Simulation summary

Compound, Symmetry, System, Theory, Remark, Calculated band gap [eV], observed
LaAuO, R-3m, "(11-20) face, slab thickness = 8.1 Å", HSE06, -, 1.3, -
Rb2NaRhCl6, P-3m1, "(10-10) face, slab thickness = 12.0 Å", HSEsol, -, 3.6, -
BaGe7P12, R-3, -, PBEsol, -, 1.0, "band gap 1.6 eV (powder, diffuse reflectance)"
ordered Al1.5Ga0.5Se2Te0.5S0.5, Pm, -, HSE06, -, 2.7, -
ordered BaSb1.5As0.5P, P1, -, r2SCAN, -, 0.3, -
Rh2Co3Ni, C2/m, -, HSE06, -, 0.0, -
CaNbRh2, P4/mmm, "(110) surface, 11.1 Å film", HSE06, -, 0.0, -
CaYAgS3, P21/m, "(010) face, slab thickness = 7.8 Å", HSE06, -, 2.8, -
Mg2Pd3Sn, P-3m1, "(10-10) face, slab thickness = 15.6 Å", HSE06, -, 0.0, -
Cs2Ga2AsPO, Cm, -, WC, -, 1.0, -
ordered In0.375Ga0.375Al0.25P0.25As0.75, C2, -, LDA, -, 0.5, -
Cd2Mn3O8, C2/m, "(110) face, slab thickness = 15.1 Å", r2SCAN, not the ground state, 1.2, -